Simulation summary

M11-L run on tetragonal ordered Ca₀.₂₅Sr₀.₇₅S [P4/mmm, tetragonal] finished: calculated minimum direct band gap = 2.821 eV
DFT-LDA run on α-V2O5 [Pmmn], +3% uniaxial strain along [010] finished: calculated minimum direct band gap = 2.114 eV; vs measured: unstrained V2O5 (Pmmn): smallest direct gap 2.3 eV (powder, diffuse reflectance)
HSE run on rhombohedral ordered AlP₀.₇₅Sb₀.₂₅ [R3m, rhombohedral], -1.2% uniaxial strain along [0001] finished: calculated minimum direct band gap = 1.368 eV
DFT-LDA run on monoclinic Cs₂Cd₂SPo₂ [C2/m, monoclinic], +3% uniaxial strain along [001] finished: calculated minimum direct band gap = 0.930 eV
TASK run on Mg5ZnO6 [P-6m2], +2% biaxial strain in the (11-20) plane, other dimensions held finished: calculated minimum direct band gap = 4.489 eV
PBE0 run on Pb4ZnS5 [I-4m2] finished: calculated minimum direct band gap = 1.983 eV
HSE run on Ge3Si5 [I-42m] finished: calculated minimum direct band gap = 1.171 eV
GW (G₀W₀@r2SCAN) run on BeZnSe2 [Pmn21] finished: calculated minimum direct band gap = 3.573 eV
GGA-PBEsol run on tetragonal Na₂MgSiS₄ [I-42m, tetragonal] finished: calculated minimum direct band gap = 3.315 eV
r²SCAN run on rhombohedral Cd₄ZnS₄Se [R3m, rhombohedral], +3.6% biaxial strain in the (0001) plane finished: calculated minimum direct band gap = 1.327 eV
HSE run on tetragonal ordered BaS₀.₂₅Se₀.₇₅ [P4/mmm, tetragonal] finished: calculated minimum direct band gap = 2.825 eV
HSE run on Li5AlO4 [P2/m] finished: calculated minimum direct band gap = 7.008 eV
HSE run on orthorhombic SiSSe [I2₁2₁2₁, orthorhombic] finished: calculated minimum direct band gap = 3.571 eV
HLE16 run on AuSbO4 [C2/c] finished: calculated minimum direct band gap = 1.937 eV
B3PW91 run on monoclinic CsKAg₂O₄ (cesium potassium silver oxide) [C2, monoclinic], -3% biaxial strain in the (001) plane, other dimensions held finished: calculated minimum direct band gap = 3.363 eV
B3LYP run on tetragonal ordered AlP₀.₅Sb₀.₅ [P-4m2, tetragonal] finished: calculated minimum direct band gap = 1.904 eV
GW (G₀W₀@r2SCAN) run on rhombohedral ZnSiN₂ [R3m, rhombohedral], at 3 GPa finished: calculated minimum direct band gap = 2.315 eV
HSE run on trigonal AgPbIrH₆ (silver lead iridium hydride) [P3m1, trigonal] finished: calculated minimum direct band gap = 3.293 eV
r2SCAN+SOC run on trigonal MgLaCuP₂ (magnesium lanthanum copper phosphide) [P3m1, trigonal] finished: calculated minimum direct band gap = 1.424 eV
DFT-LDA run on rhombohedral AuAlS₂ (gold aluminum sulfide) [R-3m, rhombohedral] finished: calculated minimum direct band gap = 1.941 eV
GW (G₀W₀@r2SCAN) run on cubic ordered Ga₀.₂₅Al₀.₇₅N [P-43m, cubic] finished: calculated minimum direct band gap = 5.052 eV; vs measured: Ga0.25Al0.75N (alloy, P63mc): band gap 5.2 eV (film, doped, 295 K, photoluminescence)
HSE run on YNbO4 [P2/c], -1.2% uniaxial strain along [100] finished: calculated minimum direct band gap = 5.418 eV, elastic strain energy = 1.393 meV atom⁻¹, tension-positive uniaxial stress = -3.041 GPa; vs measured: unstrained YNbO4 (monoclinic fergusonite, C2/c): band gap 4.56 eV (powder, 300 K, diffuse reflectance)
HSE run on monoclinic ScBiSe₃ (scandium bismuth selenide) [P2₁/m, monoclinic] finished: calculated minimum direct band gap = 1.864 eV
DD-r2SCANH run on trigonal Mg₂CdHgTe₄ (magnesium cadmium mercury telluride) [P3m1, trigonal], +2% biaxial strain in the (0001) plane finished: calculated minimum direct band gap = 1.288 eV